Calculated properties

At the DFT-r2SCAN level, tetragonal YLuAl2O6 (#121) (P = 15 GPa) (remark: without LO-TO splitting) shows a highest zone-center phonon frequency of 875 cm-1.

According to MACE-MPA-0 (machine-learned potential), TiS2 (Fm-3m) (at 4 GPa) has an enthalpy relative to the P42/nmc structure of 0.000 meV/atom.

At the MACE-MPA-0 (machine-learned potential) level, tetragonal CsO2 (I4/mmm) (at 4 GPa) shows a volume of 21 Å³/atom. Experiment gives CsO2 (I4/mmm) at ambient pressure a volume of 24.55 Å³/atom (diffraction).

According to vdW-DF2, monoclinic ordered Ge0.5Si2.5N4 (#6) (+1.6% (001) biaxial strain) has a calculated band gap of 3.9 eV.

According to SevenNet-l3i5 (machine-learned potential), trigonal Ba2SrO3 (#164) has a volume of 21 Å³/atom.

At the DFT (LDA) level, rock-salt MgSe (#225) shows a hole mass (harmonic mean over directions) of 0.573 m_e.

At the DFT-PBEsol level, tetragonal TaVS5 (#107) (P = 2 GPa) shows a lattice constant a of 6.242 Å, a lattice constant c of 10.76 Å, a density of 3.107 g/cm³, a mean distance to the nearest neighbour of 2.190 Å, a shortest distance from S to its first shell of neighbours of 2.131 Å and a longest distance from S to its first shell of neighbours of 2.321 Å.

At the r2SCAN+rVV10 level, rhombohedral InSbSeTe2 (#160) (lattice parameters set to BiSbSeTe2 values) shows a calculated band gap of 0.3 eV.